Calculated properties

| crystal | space group | case | method | remark | calculated minimum direct energy gap [eV] | experiment |
|---|---|---|---|---|---|---|
| ZnCd<sub>2</sub>Te<sub>3</sub>(0 1 0) surface | Imm2, no. 44 | 13.5 Å film | GGA-PBEsol | - | 1.284 | - |
| AlScO3 | P3m1 | sheet, 1 layer | PBE+D3(BJ) | - | 2.297 | - |
| ZnSnSe<sub>2</sub> | R3m, no. 160 | - | HSE06@PBE | - | 0.873 | - |
| wurtzite aluminum phosphide(10-10) surface | - | 13.4 Å film | HSE06@PBE | - | 2.729 | bulk AlP (F-43m): smallest direct gap = 3.62 eV (experimental value from Madelung's handbook) |
| Ga<sub>3</sub>In<sub>3</sub>Se<sub>4</sub>Te<sub>2</sub> | Cm, no. 8 | - | HSE06@PBE | - | 0.966 | - |
| PtS<sub>2</sub> (platinum disulfide) | P-3m1, no. 164 | two-dimensional (2D) nanosheet, 4 layers | LDA | - | 0.908 | - |
| AlIn<sub>2</sub>N<sub>3</sub>(1 0 0) surface | Cmc2<sub>1</sub>, no. 36 | 5.1 Å film | PW91 | - | 0.444 | - |
| WMoS3Se | Pm | sheet, 1 layer | HSEsol | - | 2.249 | - |
| Sb<sub>2</sub>SeTe<sub>2</sub> | Pm, no. 6 | two-dimensional (2D) nanosheet, 2 layers | HSE06@PBE | - | 0.644 | bulk Sb2SeTe2 (alloy, R-3m): band gap = 0.24 eV (300 K, infrared transmission) |
| antifluorite Mg2Sn | Fm-3m | (111) surface, 7.8 Å film | GGA-PBE | - | 1.186 | bulk Mg2Sn (Fm-3m): smallest direct gap = 1.2 eV |
| 3R-tungsten disulfide | R3m, no. 160 | two-dimensional (2D) nanosheet, 1 layer | HSE | - | 2.434 | bulk WS2 (3R, R3m): smallest direct gap = 2.06 eV (77 K, A exciton transition energy, exciton binding not added) |
| AgInS2 | P3m1 | (11-20) surface, 8.2 Å film | GGA-PBEsol | - | 0.904 | bulk AgInS2 (chalcopyrite, I-42d): band gap = 1.9 eV (298 K, low-temperature form) |
| GeSiN<sub>2</sub>O | P2<sub>1</sub>, no. 4 | - | HSE06@PBE | - | 5.283 | - |
| MgHf2O5 | Cmcm | (010) surface, 10.4 Å film | PW91 | - | 3.612 | - |
| BP (boron phosphide) | P6<sub>3</sub>/mmc, no. 194 | two-dimensional (2D) nanosheet, 1 layer | HSE | - | 1.360 | BP (F-43m): smallest direct gap = 4.25 eV (film, photo- and electroreflectance) |
| InSe | R3m | sheet, 3 layers | HSE | - | 1.576 | bulk InSe (rhombohedral, R3m): smallest direct gap = 1.35 eV |
| CaLiP | P-62m, no. 189 | - | r²SCAN | - | 1.742 | - |
| SiSn | F-43m | (110) surface, 8.5 Å film, hydrogen-capped | GGA-PBE | - | 1.238 | - |
| ZrS2 | Pca21 | - | r2SCAN+rVV10 | - | 1.455 | - |
| LuTlAsCl | R3m | sheet, 4 layers | LDA | doubtful: the gap is so narrow that the bands may be crossed or inverted | 0.635 | - |
| rhombohedral bismuth(III) selenide | R-3m, no. 166 | two-dimensional (2D) nanosheet, 2 layers | LDA | - | 0.486 | Bi2Se3 (tetradymite-type, 6 quintuple layers, R-3m): optical gap = 0.5 eV (few layers, film, 6 layers, optical absorption) |
| corundum-type indium(III) oxide(0001) surface | - | 7.4 Å film | PBE0@PBE | - | 3.557 | bulk In2O3 (bixbyite, Ia-3): band gap = 2.9 eV |
| GaInSe<sub>2</sub> | R3m, no. 160 | two-dimensional (2D) nanosheet, 1 layer | HSE | - | 2.572 | - |
| SnGe<sub>2</sub>O<sub>6</sub>(0 0 1) surface | C2/c, no. 15 | 10.6 Å film | LDA | - | 1.286 | - |
| LaSO | Cmce, no. 64 | - | GGA-PBE | - | 1.986 | - |
| KSbSe<sub>2</sub>(0 0 1) surface | P2/c, no. 13 | 18.8 Å film | GGA-PBE | - | 1.240 | - |
| BiTeCl (bismuth tellurochloride) | P6<sub>3</sub>mc, no. 186 | two-dimensional (2D) nanosheet, 2 layers | HSE06@PBE | - | 1.757 | BiTeCl (P63mc): band gap = 0.77 eV (an absorption edge that doping may raise slightly, at 5 K, by infrared transmission, on thin flakes) |
| B<sub>3</sub>PAsSb | P3m1, no. 156 | - | PBE0@PBE | - | 2.962 | - |
| wurtzite ZnSe | P63mc | - | HSE06+D3(BJ) | - | 2.341 | band gap = 2.8 eV (wurtzite, 300 K, direct) |
| H-lanthanum borate(0 1 0) surface | P2<sub>1</sub>/m, no. 11 | 7.7 Å film | GGA-PBE | - | 3.529 | - |
| SiGe(1 0 0) surface | I-4m2, no. 119 | 5.9 Å film, hydrogen-capped | PW91 | - | 1.470 | - |
| GaS (gallium(II) sulfide) | P6<sub>3</sub>mc, no. 186 | two-dimensional (2D) nanosheet, 2 layers | HSE06@PBE | - | 3.176 | bulk GaS (P63/mmc): smallest direct gap = 2.92 eV (modulated reflectance at room temperature) |